r2SCAN meta-GGA predicts that SmNiH4 [Cmcm, no. 63] has a volume of 8.6 Å³/atom. r2SCAN meta-GGA gives Mg6Cd2SeS7 [P3m1] a volume of 23.8 Å³/atom. HSE06 hybrid DFT predicts that CeHf2GeO8 [I-42m, no. 121] has a volume of 11.6 Å³/atom. r2SCANh predicts that Rh2WO6 [P4_2/mnm, no. 136] has a volume of 10.7 Å³/atom. r2SCANh gives wurtzite lithium fluoride a volume of 9.8 Å³/atom. In the lab, LiF (Fm-3m) shows a volume of 8.17 Å³/atom (diffraction). r2SCAN meta-GGA gives perovskite-type rubidium niobate [Amm2, no. 38] a volume of 13.8 Å³/atom. Experimentally, it has a volume of 13.63 Å³/atom (300 K, diffraction). r2SCAN+rVV10 gives defect chalcopyrite zinc gallium selenide [I-4, no. 82] a volume of 23.7 Å³/atom. r2SCAN meta-GGA gives Er3Ru4Al12 [P6_3/mmc, no. 194] a volume of 16.5 Å³/atom. r2SCAN+rVV10 gives Sr2Ir [Fm-3m, no. 225] a volume of 30.7 Å³/atom. r2SCAN meta-GGA gives CoPdCu2 [P-6m2, no. 187] a volume of 12.4 Å³/atom. r2SCAN meta-GGA predicts that Li5Ge3 [P63/mcm] has a volume of 16.5 Å³/atom. r2SCAN meta-GGA gives Zn2Hf(CN2)N2 [P-3m1] a volume of 12.2 Å³/atom.